At the SevenNet-0 (machine-learned potential) level, Mg2ZrGeO6 (R3) shows a volume per atom of 11.0 Å³/atom.

According to MACE-MPA-0 (machine-learned potential), Cs2WI6 (Fm-3m) has a longitudinal sound velocity v_l (polycrystalline) of 1.367 km/s, a polycrystalline transverse sound velocity of 0.693 km/s and an elastic Debye temperature θ_D of 64.18 K.

According to PBEsol, orthorhombic perovskite calcium ruthenium trioxide (-1.6% uniaxial strain along [100]) has a volume per atom of 11.1 Å³/atom. In experiments on unstrained CaRuO3 (Pnma), the volume is 11.29 Å³/atom (diffraction).

At the PBE level, RhCu (Pm-3m) (at 12 GPa) shows a DOS near E_F (about ±0.2 eV) of 1.978 states/eV per atom and an average Fermi velocity of 2.703 10⁵ m/s.

At the PBE level, germanium carbide (Pm) shows a shortest Ge–X distance (X in the first shell) of 2.031 Å and a first-shell Ge bond distance (max.) of 2.231 Å.

At the PET-OMat-S (machine-learned potential) level, Sn3Si3N8 (Pm) (-1.2% biaxial strain in the (010) plane) shows a volume per atom of 13.3 Å³/atom.

At the PBEsol level, Ba8Sb4OH2 (I4/mmm) (+1.2% biaxial strain in the (001) plane) shows a volume per atom of 34.1 Å³/atom.

At the PW91 level, HgMg2S2Se (Imm2) shows a formation energy of -1.06 eV per atom.

At the PBE+U level, Sr2Ni3F10 (C2/m) shows a volume per atom of 12.8 Å³/atom.

At the PBEsol level, Ta2O5 (Cmmm) (-2% biaxial strain in the (100) plane) (remark: doubtful) shows a CBM effective mass of 0.39 mₑ.

According to PET-OMAD-S (machine-learned potential), Ti2SiGe (C2/m) has a frequency of the lowest Γ-point optical mode (negative values denote imaginary frequencies) of 50.37 cm⁻¹.

According to HSE06@PBE, an ultrathin sheet of MoSSe (+1.5% uniaxial strain in its plane, at right angles to a shortest lattice vector, other dimensions held) (remark: doubtful) has an E_vac − E_CBM of 3.96 eV.

At the PBE level, β-Si3N4 (P63/m) (+2.25% uniaxial strain along [0001], other dimensions held) (remark: without LO-TO splitting) shows an ω_max(Γ) of 999 cm⁻¹. Measurements on unstrained Si3N4 (P63/m) find a highest zone-centre phonon of 1047 cm⁻¹ (Raman).

At the HSE06@PBE level, Ga2PAs (Pmc21) (+3.6% uniaxial strain along [010], other dimensions held) shows a calculated E_g of 1.23 eV. When unstrained Ga2PAs (alloy, F-43m) is measured, the band gap is 2.0 eV (300 K).

According to PET-MAD-S 1.6 (machine-learned potential), α-Ga2O3 (R-3c) (-3% biaxial strain in the (0001) plane) has a strain energy E_s of 27.65 meV atom⁻¹ and a mean in-plane normal stress in the tension-positive convention of -15.73 GPa.

According to PBEsol, CuCoNi2 (F-43m) has a formation energy of 0.16 eV per atom.

According to PBE, Rb2SnCl6 (P4/mnc) has a volume per atom of 31.5 Å³/atom. Experimentally, Rb2SnCl6 (Fm-3m) has a volume of 28.94 Å³/atom (diffraction).

According to SevenNet-l3i5 (machine-learned potential), monoclinic potassium hexabromostannate (remark: doubtful: it relaxed to a cell whose proportions differ from the given one's by over 8%) has a volume per atom of 37.0 Å³/atom.

According to PBE, ZrHfO4 (P-4m2) (+2% biaxial strain in the (001) plane) (remark: without LO-TO splitting) has an ω_max(Γ) of 614 cm⁻¹.

At the PBE+D3(BJ) level, ZrGeTe (P4/nmm) shows a K_0 of 98 GPa.

At the PBE+U level, Ba2VO4 (P21/c) shows a formation energy of -2.97 eV per atom.

At the PBE level, CdZnSeTe (R3m) (+1.6% biaxial strain in the (0001) plane, other dimensions held) (remark: without LO-TO splitting) shows an ω_max(Γ) of 189 cm⁻¹.

According to LAK, CaMg2PBi (P3m1) (+2.4% biaxial strain in the (11-20) plane) has a volume per atom of 27.0 Å³/atom.

According to PBEsol, InAlCO (P3m1) (+2.4% biaxial strain in the (0001) plane) has a (0001) out-of-plane strain of -2.220 %.

At the PET-MAD-S 1.6 (machine-learned potential) level, YScAlInN4 (Cm) (-2.4% uniaxial strain along [001]) shows a strain energy E_s of 3.249 meV atom⁻¹ and a uniaxial stress (tension positive) of -3.428 GPa.

At the HSE06 level, InB3Al2N6 (P3m1) shows a calculated E_g (direct) of 1.804 eV.

According to rev-vdW-DF2, Mo6IrAu (Pm-3) has a DOS near E_F (about ±0.2 eV) of 1.071 states/eV per atom.

According to GW (G₀W₀@PBEsol), ScAlN2 (R-3m) has a calculated E_g (direct) of 3.874 eV.

At the LDA level, orthorhombic GeS (Pnma) shows a calculated E_g (direct) of 0.963 eV. In experiments on it, the smallest direct gap is 1.59 eV (single crystal, 295 K, photoreflectance).

At the LDA level, HfTi2VO8 (Cmmm) (-0.8% biaxial strain in the (010) plane) shows a net magnetization of 0.08 μB/atom.

According to non-SCC DFTB+LJ (tight binding), h-boron nitride (P63/mmc) (+3% biaxial strain in the (0001) plane) has a CBM effective mass of 0.64 mₑ.

At the PET-OMAD-S+D3(BJ) (machine-learned potential) level, zinc-blende beryllium sulfide shows a formation energy of -1.19 eV per atom. In experiments on BeS (F-43m), the formation enthalpy is -233.9 kJ/mol (298 K).